First-principles data

Crystal, Symmetry, System, experiment, Functional, Remark, Result
CsSrAlI₆, "P312, #149", -, -, rSCAN, -, cell volume per atom 51 Å³ per atom
CsAlO2, I41/amd, -, -, M06-SX, -, calculated energy gap 6.8 eV
Cs5F4Cl, C2/m, +1.12% shear strain between [100] and [010], -, PBEsol, -, total (electronic + ionic) dielectric constant 13
Pt₆AgSb, "Fm3̄m, #225", cell parameters taken from Pt₆CuSb, -, r²SCAN, -, frequency of the lowest Γ-point optical mode (negative values denote imaginary frequencies) 30.13 cm⁻¹
MgTi2Sn, P4/mmm, -, -, SCAN, -, mean density of states in a window of roughly ±0.2 eV centred on E_F 0.902 states/eV per atom; mean Fermi velocity ⟨v_F⟩ 3.336 10⁵ m/s
TaTiSi₄, "Amm2, #38", -, -, HSE06, -, calculated energy gap 0.0 eV
ScCuSi, "P6̄2m, #189", -, -, SevenNet-l3i5 (machine-learned potential), -, cell volume per atom 16 Å³ per atom
Au2InSn, I-4m2, on the lattice of Au2PdSn, -, PBEsol, -, "mean density of states in a window of roughly ±0.2 eV centred on E_F 0.338 states/eV per atom; mean Fermi velocity ⟨v_F⟩ 10.72 10⁵ m/s; intraband plasma frequency ω_p (isotropic average) 8.195 eV; ħω_p,ab 8.365 eV; unscreened plasma frequency along c 7.842 eV; mean ρ_0 × λ over crystal directions 8.546 10⁻¹⁶ Ω m²"
Bi4O7, P-1, -, "band gap = 1.82 eV (powder, UV-vis diffuse reflectance)", DD-r2SCANH, -, calculated lowest direct band-gap energy E_dir 2.731 eV
BaLaPd2As2, P-3m1, -, -, PET-OMat-S (machine-learned potential), -, enthalpy of formation -1.1 eV/atom
antiperovskite Ti₃InN, -, -, -, PBEsol+DMFT, -, highest long-lived on-site d-electron moment in the paramagnetic (PM) phase 0.264 μ_B; maximum instantaneous local moment of a d shell 1.624 μ_B; m*/m_band 1.341
Pt7Ni, Fm-3m, +2% biaxial strain in the (001) plane, -, r2SCAN+rVV10, doubtful, net magnetic moment μ 0.4 μ_B/atom
tetragonal SiS2, I-42d, -, -, GW (G₀W₀@HSE06), -, calculated lowest direct band-gap energy E_dir 4.959 eV
Ga₆N₃PAs₂, "P31m, #157", -, -, PET-OMAD-S (machine-learned potential), without LO-TO splitting, highest Γ-point phonon frequency 558 cm⁻¹
In₅Al₂P₄As₃, "R3m, #160", -, -, PBEsol, -, cell volume per atom 25 Å³ per atom
MgLu₂GeO₆, "R3, #146", -1.2% equibiaxial strain in (0001), -, PBEsol, -, energy difference ΔE with respect to the unstrained lattice 3.825 meV/atom; average in-plane stress (σ_xx + σ_yy)/2 (tensile > 0) -4.646 GPa
LaOH, "F4̄3m, #216", -, -, SG4, -, cell volume per atom 15 Å³ per atom
VMoO₅, "P4/n, #85", -, -, r2SCAN+D3(BJ)-ATM, -, net magnetic moment μ 0.1 μ_B/atom
Ba₂RuZnO₆, "Fm3̄m, #225", uniaxial strain ε = +1% along [111], -, CHGNet 0.3.0 (machine-learned potential), not the ground state; without LO-TO splitting, highest Γ-point phonon frequency 659 cm⁻¹
Au2PdSn, I-4m2, -, -, TM, -, mean density of states in a window of roughly ±0.2 eV centred on E_F 0.435 states/eV per atom; mean Fermi velocity ⟨v_F⟩ 7.556 10⁵ m/s
Li2TeI3Br3, Cm, -, -, rVV10, doubtful, electron band mass 0.60 m_0
Sr₂Ir₂GaGe, "P4mm, #99", -, -, vdW-DF3-opt1, -, enthalpy of formation -0.6 eV/atom
Y₂SeH₄, "R3̄m, #166", -, -, r²SCAN, -, calculated lowest direct band-gap energy E_dir 1.800 eV
Rb₂ZrCl₆, "R3̄, #148", +1.2% equibiaxial strain in (112̄0), -, HSEsol, -, calculated energy gap 4.8 eV